Calculated properties

Formula; Space group; observed; Theory; Result
tetragonal OsRhAl2; I4/mmm, No. 139; -; r2SCAN meta-GGA; "plasma energy ħω_p (r2SCAN) 6.57 eV; ρ(300 K) for 8 nm × 8 nm wire from r2SCAN 13.0 μΩ·cm; electrical resistivity due to phonon scattering at 77 K, calculated with Ziman's formula and the r2SCAN functional 0.48 μΩ·cm; temperature coefficient of resistivity (TCR) due to electron-phonon scattering at 300 K, calculated with r2SCAN 0.38 % per K; electron transport lifetime τtr at 300 K (Drude model, r2SCAN) 30.7 fs; resistivity anisotropy ρ_max/ρ_min (r2SCAN) 1.12"
ReO3; P6322; ReO3 (Pm-3m): plasma energy = 5.5 eV; r2SCAN meta-GGA; "plasma energy ħω_p (r2SCAN) 3.36 eV; ρ(300 K) for 8 nm × 8 nm wire from r2SCAN 41.0 μΩ·cm; electrical resistivity due to phonon scattering at 77 K, calculated with Ziman's formula and the r2SCAN functional 1.34 μΩ·cm; temperature coefficient of resistivity (TCR) due to electron-phonon scattering at 300 K, calculated with r2SCAN 0.51 % per K; electron transport lifetime τtr at 300 K (Drude model, r2SCAN) 24.6 fs; electrical resistivity anisotropy ratio (max/min) 1.27"
YTiB4; P6/mmm; -; r2SCAN meta-GGA; "plasma energy ħω_p (r2SCAN) 5.37 eV; ρ(300 K) for 8 nm × 8 nm wire from r2SCAN 18.1 μΩ·cm; electrical resistivity due to phonon scattering at 77 K, calculated with Ziman's formula and the r2SCAN functional 0.40 μΩ·cm; relative temperature coefficient of the electron-phonon resistivity, d(ln ρ)/dT, at 300 K 0.51 % per K; electron transport lifetime τtr at 300 K (Drude model, r2SCAN) 20.8 fs; resistivity anisotropy ρ_max/ρ_min (r2SCAN) 1.53"
Nb2CAs MAX phase; -; -; r2SCAN meta-GGA; "plasma energy ħω_p (r2SCAN) 5.13 eV; ρ(300 K) for 8 nm × 8 nm wire from r2SCAN 25.9 μΩ·cm; electrical resistivity due to phonon scattering at 77 K, calculated with Ziman's formula and the r2SCAN functional 1.85 μΩ·cm; temperature coefficient of resistivity (TCR) due to electron-phonon scattering at 300 K, calculated with r2SCAN 0.41 % per K; electron transport lifetime τtr at 300 K (Drude model, r2SCAN) 10.3 fs; resistivity anisotropy ρ_max/ρ_min (r2SCAN) 1.37"
1T-titanium(IV) telluride; P-3m1, No. 164; -; r2SCAN meta-GGA; "plasma energy ħω_p (r2SCAN) 2.38 eV; electrical resistivity due to phonon scattering at 77 K, calculated with Ziman's formula and the r2SCAN functional 15.27 μΩ·cm; temperature coefficient of resistivity (TCR) due to electron-phonon scattering at 300 K, calculated with r2SCAN 0.35 % per K; electron transport lifetime τtr at 300 K (Drude model, r2SCAN) 9.8 fs; electrical resistivity anisotropy ratio (max/min) 7.56; phonon-limited resistivity along the most conductive direction at 300 K 62.66 μΩ·cm"
CaZn; Cmcm; -; r2SCAN meta-GGA; "plasma energy ħω_p (r2SCAN) 5.15 eV; ρ(300 K) for 8 nm × 8 nm wire from r2SCAN 17.0 μΩ·cm; electrical resistivity due to phonon scattering at 77 K, calculated with Ziman's formula and the r2SCAN functional 3.45 μΩ·cm; temperature coefficient of resistivity (TCR) due to electron-phonon scattering at 300 K, calculated with r2SCAN 0.35 % per K; electron transport lifetime τtr at 300 K (Drude model, r2SCAN) 10.4 fs; resistivity anisotropy ρ_max/ρ_min (r2SCAN) 3.08"
tetragonal ScAg4; I4/m, No. 87; -; r2SCAN meta-GGA; "plasma energy ħω_p (r2SCAN) 4.42 eV; ρ(300 K) for 8 nm × 8 nm wire from r2SCAN 23.9 μΩ·cm; electrical resistivity due to phonon scattering at 77 K, calculated with Ziman's formula and the r2SCAN functional 1.67 μΩ·cm; temperature coefficient of resistivity (TCR) due to electron-phonon scattering at 300 K, calculated with r2SCAN 0.36 % per K; electron transport lifetime τtr at 300 K (Drude model, r2SCAN) 25.5 fs; electrical resistivity anisotropy ratio (max/min) 1.05"
Ti2ZnC MAX phase; -; -; r2SCAN meta-GGA; "plasma energy ħω_p (r2SCAN) 4.23 eV; ρ(300 K) for 8 nm × 8 nm wire from r2SCAN 28.4 μΩ·cm; electrical resistivity due to phonon scattering at 77 K, calculated with Ziman's formula and the r2SCAN functional 4.86 μΩ·cm; relative temperature coefficient of the electron-phonon resistivity, d(ln ρ)/dT, at 300 K 0.379 % per K; electron transport lifetime τtr at 300 K (Drude model, r2SCAN) 9.6 fs; resistivity anisotropy ρ_max/ρ_min (r2SCAN) 4.73"
CaCu5-type SrCu5; -; -; r2SCAN meta-GGA; "plasma energy ħω_p (r2SCAN) 5.86 eV; ρ(300 K) for 8 nm × 8 nm wire from r2SCAN 13.0 μΩ·cm; electrical resistivity due to phonon scattering at 77 K, calculated with Ziman's formula and the r2SCAN functional 1.82 μΩ·cm; temperature coefficient of resistivity (TCR) due to electron-phonon scattering at 300 K, calculated with r2SCAN 0.35 % per K; electron transport lifetime τtr at 300 K (Drude model, r2SCAN) 13.8 fs; electrical resistivity anisotropy ratio (max/min) 2.10"
CaAg3O4; Pm-3n; -; r2SCAN meta-GGA; "plasma energy ħω_p (r2SCAN) 2.99 eV; ρ(300 K) for 8 nm × 8 nm wire from r2SCAN 78.1 μΩ·cm; electrical resistivity due to phonon scattering at 77 K, calculated with Ziman's formula and the r2SCAN functional 6.60 μΩ·cm; temperature coefficient of resistivity (TCR) due to electron-phonon scattering at 300 K, calculated with r2SCAN 0.417 % per K; electron transport lifetime τtr at 300 K (Drude model, r2SCAN) 9.5 fs; resistivity anisotropy ρ_max/ρ_min (r2SCAN) 1"
Li2AgAl2; R-3m; -; r2SCAN meta-GGA; "plasma energy ħω_p (r2SCAN) 6.42 eV; ρ(300 K) for 8 nm × 8 nm wire from r2SCAN 19.7 μΩ·cm; electrical resistivity due to phonon scattering at 77 K, calculated with Ziman's formula and the r2SCAN functional 0.63 μΩ·cm; temperature coefficient of resistivity (TCR) due to electron-phonon scattering at 300 K, calculated with r2SCAN 0.40 % per K; electron transport lifetime τtr at 300 K (Drude model, r2SCAN) 20.0 fs; electrical resistivity anisotropy ratio (max/min) 1.50"
tetragonal SrLaH4; P4/mmm, No. 123; -; r2SCAN meta-GGA; "plasma energy ħω_p (r2SCAN) 3.27 eV; ρ(300 K) for 8 nm × 8 nm wire from r2SCAN 55.4 μΩ·cm; electrical resistivity due to phonon scattering at 77 K, calculated with Ziman's formula and the r2SCAN functional 5.99 μΩ·cm; temperature coefficient of resistivity (TCR) due to electron-phonon scattering at 300 K, calculated with r2SCAN 0.41 % per K; electron transport lifetime τtr at 300 K (Drude model, r2SCAN) 13.4 fs; resistivity anisotropy ρ_max/ρ_min (r2SCAN) 1.07"
hexagonal Ba5Zn2Ga3Pb; P-6m2, No. 187; -; r2SCAN meta-GGA; "plasma energy ħω_p (r2SCAN) 2.43 eV; ρ(300 K) for 8 nm × 8 nm wire from r2SCAN 65.0 μΩ·cm; electrical resistivity due to phonon scattering at 77 K, calculated with Ziman's formula and the r2SCAN functional 11.98 μΩ·cm; temperature coefficient of resistivity (TCR) due to electron-phonon scattering at 300 K, calculated with r2SCAN 0.34 % per K; electron transport lifetime τtr at 300 K (Drude model, r2SCAN) 14.7 fs; resistivity anisotropy ρ_max/ρ_min (r2SCAN) 4.43"
TiRh2Be; Fm-3m; -; r2SCAN meta-GGA; "plasma energy ħω_p (r2SCAN) 2.20 eV; electrical resistivity due to phonon scattering at 77 K, calculated with Ziman's formula and the r2SCAN functional 1.23 μΩ·cm; relative temperature coefficient of the electron-phonon resistivity, d(ln ρ)/dT, at 300 K 0.39 % per K; electron transport lifetime τtr at 300 K (Drude model, r2SCAN) 99.0 fs; resistivity anisotropy ρ_max/ρ_min (r2SCAN) 1; phonon-limited resistivity at 300 K along the most conductive direction (r2SCAN) 10.22 μΩ·cm"
hexagonal Zr6ZnBi2; P-62m, No. 189; -; r2SCAN meta-GGA; "plasma energy ħω_p (r2SCAN) 2.56 eV; ρ(300 K) for 8 nm × 8 nm wire from r2SCAN 29.2 μΩ·cm; electrical resistivity due to phonon scattering at 77 K, calculated with Ziman's formula and the r2SCAN functional 7.33 μΩ·cm; temperature coefficient of resistivity (TCR) due to electron-phonon scattering at 300 K, calculated with r2SCAN 0.36 % per K; electron transport lifetime τtr at 300 K (Drude model, r2SCAN) 17.0 fs; resistivity anisotropy ρ_max/ρ_min (r2SCAN) 4.29"
hexagonal SrCo2Al9; P6/mmm, No. 191; -; r2SCAN meta-GGA; "plasma energy ħω_p (r2SCAN) 3.33 eV; ρ(300 K) for 8 nm × 8 nm wire from r2SCAN 24.4 μΩ·cm; electrical resistivity due to phonon scattering at 77 K, calculated with Ziman's formula and the r2SCAN functional 1.34 μΩ·cm; temperature coefficient of resistivity (TCR) due to electron-phonon scattering at 300 K, calculated with r2SCAN 0.40 % per K; electron transport lifetime τtr at 300 K (Drude model, r2SCAN) 36.1 fs; resistivity anisotropy ρ_max/ρ_min (r2SCAN) 2.03"
AlB2-type BaGa2; P6/mmm, No. 191; -; r2SCAN meta-GGA; "plasma energy ħω_p (r2SCAN) 2.92 eV; ρ(300 K) for 8 nm × 8 nm wire from r2SCAN 84.2 μΩ·cm; electrical resistivity due to phonon scattering at 77 K, calculated with Ziman's formula and the r2SCAN functional 16.70 μΩ·cm; temperature coefficient of resistivity (TCR) due to electron-phonon scattering at 300 K, calculated with r2SCAN 0.35 % per K; electron transport lifetime τtr at 300 K (Drude model, r2SCAN) 6.8 fs; electrical resistivity anisotropy ratio (max/min) 3.33"
tetragonal yttrium palladium borocarbide; I4/mmm, No. 139; -; r2SCAN meta-GGA; "plasma energy ħω_p (r2SCAN) 5.04 eV; ρ(300 K) for 8 nm × 8 nm wire from r2SCAN 69.4 μΩ·cm; electrical resistivity due to phonon scattering at 77 K, calculated with Ziman's formula and the r2SCAN functional 8.92 μΩ·cm; relative temperature coefficient of the electron-phonon resistivity, d(ln ρ)/dT, at 300 K 0.39 % per K; electron transport lifetime τtr at 300 K (Drude model, r2SCAN) 3.1 fs; resistivity anisotropy ρ_max/ρ_min (r2SCAN) 1.11"
tetragonal TiCuSiAs; P4/nmm, No. 129; -; r2SCAN meta-GGA; "plasma energy ħω_p (r2SCAN) 3.18 eV; ρ(300 K) for 8 nm × 8 nm wire from r2SCAN 47.8 μΩ·cm; electrical resistivity due to phonon scattering at 77 K, calculated with Ziman's formula and the r2SCAN functional 2.07 μΩ·cm; temperature coefficient of resistivity (TCR) due to electron-phonon scattering at 300 K, calculated with r2SCAN 0.41 % per K; electron transport lifetime τtr at 300 K (Drude model, r2SCAN) 20.3 fs; resistivity anisotropy ρ_max/ρ_min (r2SCAN) 2.97"
LiCu2P2; I4/mmm; -; r2SCAN meta-GGA; "plasma energy ħω_p (r2SCAN) 4.90 eV; ρ(300 K) for 8 nm × 8 nm wire from r2SCAN 26.6 μΩ·cm; electrical resistivity due to phonon scattering at 77 K, calculated with Ziman's formula and the r2SCAN functional 1.37 μΩ·cm; temperature coefficient of resistivity (TCR) due to electron-phonon scattering at 300 K, calculated with r2SCAN 0.38 % per K; electron transport lifetime τtr at 300 K (Drude model, r2SCAN) 20.3 fs; resistivity anisotropy ρ_max/ρ_min (r2SCAN) 1.3"
NiAs-type cobalt monoantimonide; -; -; r2SCAN meta-GGA; "plasma energy ħω_p (r2SCAN) 5.56 eV; ρ(300 K) for 8 nm × 8 nm wire from r2SCAN 17.9 μΩ·cm; electrical resistivity due to phonon scattering at 77 K, calculated with Ziman's formula and the r2SCAN functional 1.61 μΩ·cm; temperature coefficient of resistivity (TCR) due to electron-phonon scattering at 300 K, calculated with r2SCAN 0.36 % per K; electron transport lifetime τtr at 300 K (Drude model, r2SCAN) 15.6 fs; electrical resistivity anisotropy ratio (max/min) 1.90"
rhombohedral RbZr3C2O2; R-3m, No. 166; -; r2SCAN meta-GGA; "plasma energy ħω_p (r2SCAN) 3.72 eV; ρ(300 K) for 8 nm × 8 nm wire from r2SCAN 28.4 μΩ·cm; electrical resistivity due to phonon scattering at 77 K, calculated with Ziman's formula and the r2SCAN functional 1.36 μΩ·cm; temperature coefficient of resistivity (TCR) due to electron-phonon scattering at 300 K, calculated with r2SCAN 0.48 % per K; electron transport lifetime τtr at 300 K (Drude model, r2SCAN) 16.2 fs; electrical resistivity anisotropy ratio (max/min) 191.24"
tetragonal KCu4S3; P4/mmm, No. 123; -; r2SCAN meta-GGA; "plasma energy ħω_p (r2SCAN) 2.19 eV; ρ(300 K) for 8 nm × 8 nm wire from r2SCAN 83.9 μΩ·cm; electrical resistivity due to phonon scattering at 77 K, calculated with Ziman's formula and the r2SCAN functional 15.61 μΩ·cm; relative temperature coefficient of the electron-phonon resistivity, d(ln ρ)/dT, at 300 K 0.35 % per K; electron transport lifetime τtr at 300 K (Drude model, r2SCAN) 12.3 fs; resistivity anisotropy ρ_max/ρ_min (r2SCAN) 5.55"
ThS; Fm-3m; -; r2SCAN meta-GGA; "plasma energy ħω_p (r2SCAN) 5.83 eV; ρ(300 K) for 8 nm × 8 nm wire from r2SCAN 21.3 μΩ·cm; electrical resistivity due to phonon scattering at 77 K, calculated with Ziman's formula and the r2SCAN functional 2.26 μΩ·cm; temperature coefficient of resistivity (TCR) due to electron-phonon scattering at 300 K, calculated with r2SCAN 0.35 % per K; electron transport lifetime τtr at 300 K (Drude model, r2SCAN) 12.6 fs; resistivity anisotropy ρ_max/ρ_min (r2SCAN) 1"